Calculated properties

GGA-PBEsol run on LiKSSe4 (#82) finished: average volume per atom = 28.8 Å³/atom
GGA-PBEsol run on yttrium sulfide (Y2S3) (#15) finished: average volume per atom = 24.9 Å³/atom [expt.: Y2S3 (P21/m): volume 23.57 Å³/atom (293 K, diffraction)]
r²SCAN run on YSc2Al2N5 (#139) finished: average volume per atom = 11.1 Å³/atom
OFR2 run on KSrNb2O6 (#123) finished: average volume per atom = 12.8 Å³/atom